Simulation summary

Compound & Symmetry & Case & Theory & Remark & Result & expt. \\
\hline
ZnO(110) slab & I4/m & thickness t = 11.6 Å & HSE06 & - & calculated band gap 3.0 eV & bulk ZnO (phase not stated): band gap 3.37 eV (direct, bulk, approximate) \\
Pd2Pt7 & P-31m & - & WC & - & average DOS within approximately ±0.2 eV of the Fermi level 1.880 states/eV per atom & - \\
double perovskite NiMnIn2O6(010) slab & - & thickness t = 5.3 Å & r²SCAN+rVV10 & - & surface energy σ 1.7 J/m² & - \\
CsB3H3 & Fm-3m & neutral H vacancy, 28-atom cell & B1WC & - & calculated largest gap near EF 2.553 eV; calculated E_gap (HOMO-LUMO) 2.553 eV; net spin magnetization integrated over the cell 1 μB; highest spin moment of any atom 0.364 μB & - \\
CoCu2Sr2O2Se2 & I4/mmm & - & PBEsol & - & volume 16 Å^3/atom & volume 16.72 Å³/atom (298 K, diffraction) \\
Ba2InTe4 & P21/m & (100) surface, 7.8 Å film & LDA & doubtful: it includes the strain energy of another functional's geometry & surface energy σ 0.4 J/m² & - \\
CoFeTaTi(110) slab & F-43m & thickness t = 6.3 Å & PBEsol & - & average DOS within approximately ±0.2 eV of the Fermi level 0.760 states/eV per atom; spin polarisation in the vicinity of the Fermi level 5.58 %; highest spin moment of any atom 0.553 μB & - \\
CsRbPdSe2 & Imm2 & (100) surface, 11.5 Å film & rev-vdW-DF2 & - & conduction band minimum below the vacuum level 2.7 eV & - \\